Calculations on Zn5HgSe6 in P1 with hybrid DFT (HSE06) yield a theoretical minimum direct energy gap of 1.462 eV and a median photon energy of the optical transitions of 5.065 eV.
Calculations on Al4P3As in R3m (at the lattice parameters of Ga4P3As) with DFT (r2SCAN) yield a lowest optical-branch frequency at the BZ center (negative for an imaginary mode) of 73.80 cm^-1, an orientationally averaged electronic relative permittivity εr,∞ of 7.514, a directionally averaged long-wavelength refractive index of 2.741 and a linear birefringence (e-ray index minus o-ray index) of 0.001.
With DFT (r2SCAN), we obtain for FeSi2 in Cmce (-3% biaxial strain in the (100) plane) a volume per atom of 11.7 Å^3/atom. As measured, unstrained FeSi2 (Cmce) has a volume of 12.54 Å³/atom (diffraction).
Calculations on PtRu5Al6 in Cmmm with DFT (r2SCAN) yield a volume per atom of 13.3 Å^3/atom.
Calculations on cubic perovskite BaRuO3 in Pm-3m with RPA@r2SCAN yield a ΔHf of -1.91 eV atom⁻¹.
With r2SCAN+rVV10, we obtain for SrAg3Al2 in P6/mmm a DOS within ~0.2 eV of EF of 0.449 states/eV per atom.
Calculations on La2Nb2O7 in C2/m with PBEsol+DMFT yield a theoretical band gap of 0.00 eV.
Calculations on BaAlTe2F in P4/mmm with DFT (r2SCAN) yield a K0 of 53 GPa.
With DFT (PBEsol), we obtain for MgHg3S2Se2 in R3m a density of 6.649 g cm⁻³, a mean nearest-neighbor separation of 2.565 Å, a lattice parameter a of 4.219 Å and an average Hg-site bond length (4 nearest neighbors) of 2.603 Å.
Calculations on Cd2Hf3O8 in C2/m with DFT (PBEsol) (remark: doubtful) yield a hole effective mass (harmonic mean over directions) of 1.643 m0.
Calculations on Hf4Se5S3 in Pm with r2SCAN+D3(BJ) yield a lattice parameter a of 6.415 Å, a b of 3.708 Å, a lattice parameter c of 12.55 Å, a density of 6.793 g cm⁻³, a mean nearest-neighbor separation of 2.590 Å and a conventional unit cell angle β of 99.32 degrees.
With hybrid DFT (HSE06), we obtain for Al4CO4 in Cmc2_1 (applied [010]–[100] shear of +4.5%) a theoretical band gap of 5.14 eV.
Calculations on Cd3SSe2 in P3m1 with PBE0@PBE yield a theoretical minimum direct energy gap of 2.178 eV.
With HSE06+D3, we obtain for C2Br3N in Cmc2_1 (P = 3 GPa) a theoretical band gap of 3.80 eV.
With DFT (PBEsol), we obtain for TiPtSn in P6_3/mmc a DOS within ~0.2 eV of EF of 0.840 states/eV per atom.
With r2SCAN+D3(BJ), we obtain for C12H14N4O6Hg in P-1 (at the lattice parameters of C12H14N4O6Zn) a mean nearest-neighbor separation of 1.180 Å and an average Hg-site bond length (6 nearest neighbors) of 2.402 Å.
Calculations on C3H9ClSi in P21/m (+1% biaxial strain in the (100) plane) with SG4 yield a conduction-band effective mass of 0.57 m0.
With DFT (r2SCAN), we obtain for Ti2Zn3Al3 in Pmmm a ΔHf of -0.40 eV atom⁻¹.
Calculations on Ba2GaNbO6 in P4/mmm with DFT (PBEsol) yield a ΔHf of -2.74 eV atom⁻¹.
Calculations on Fe5Co2Pt in R3m with HISS yield a theoretical band gap of 0.00 eV.
With DFT (r2SCAN), we obtain for FeIr4In3 in P4/mmm (at the lattice parameters of FeIr4Al3) a DOS within ~0.2 eV of EF of 0.555 states/eV per atom, a spin polarization around the Fermi energy of -50.14 %, a single-crystal elastic constant C11 of 659.4 GPa, a single-crystal elastic constant C12 of 260.2 GPa, a single-crystal elastic constant C13 of 438.4 GPa and a single-crystal elastic constant C33 of 448.6 GPa.
With rVV10, we obtain for C6H18N8O6S2 in P-1 (-1.2% biaxial strain in the (001) plane) (remark: doubtful) a hole effective mass (harmonic mean over directions) of 6.406 m0.
With DFT (r2SCAN), we obtain for La2Pt3Ag3 in Amm2 (+3.6% isotropic strain within the (001) plane) a DOS within ~0.2 eV of EF of 0.472 states/eV per atom, a strain energy of 20.34 meV/atom and a ⟨σ∥⟩ (tension positive) of 3.499 GPa.
With TM, we obtain for HgPb2Sn2Te5 in R3m a DOS within ~0.2 eV of EF of 0.207 states/eV per atom.
With DFT (PBEsol), we obtain for CrRhNi2 in F222 (-2.4% biaxial strain in the (001) plane) (remark: doubtful: it relaxed to a cell whose proportions differ from the given one's by over 8%) a theoretical band gap of 0.00 eV.
Calculations on Co6LiZnGa4 in I4/mmm (+0.5% isotropic strain within the (100) plane) with hybrid DFT (HSE06) yield a theoretical band gap of 0.00 eV.
Calculations on HfZrO4 in P-4m2 (+2.4% biaxial strain in the (001) plane) with DFT (PBEsol) yield an orientationally averaged electronic relative permittivity εr,∞ of 5.404, a directionally averaged long-wavelength refractive index of 2.325 and a linear birefringence (e-ray index minus o-ray index) of -0.173.
Calculations on RuCu3Al3 in R3m ([11-20] axis strained uniaxially by +2%) with PET-MAD-S 1.6 (machine-learned potential) yield a volume per atom of 13.6 Å^3/atom.
With DFT (r2SCAN), we obtain for Mo3Co2Cu3 in R32 (at the lattice parameters of Mo3Rh2Cu3) a DOS within ~0.2 eV of EF of 0.637 states/eV per atom, a spin polarization around the Fermi energy of -19.51 %, a VRH shear modulus G of 51.34 GPa, a Young's modulus (Voigt–Reuss–Hill average) of 137.3 GPa, a single-crystal elastic constant C11 of 215.5 GPa and a single-crystal elastic constant C12 of 87.08 GPa.
With DFT (r2SCAN), we obtain for MnFe3Pd3Ni in Pmm2 (+1.6% isotropic strain within the (001) plane) a theoretical band gap of 0.00 eV.
With DD-RSH-CAM, we obtain for 4H-SnS2 in P63mc (at 6 GPa) a theoretical band gap of 1.71 eV. In experiments on SnS2 (4-layer polytype, P63mc) at ambient pressure, the band gap is 2.22 eV (optical absorption).
Calculations on KOsAlH6 in P312 with DFT (PBEsol) yield a VRH shear modulus G of 20.37 GPa, a Young's modulus (Voigt–Reuss–Hill average) of 53.67 GPa, a single-crystal elastic constant C11 of 130.9 GPa, a single-crystal elastic constant C12 of 53.49 GPa and a single-crystal elastic constant C13 of 13.78 GPa.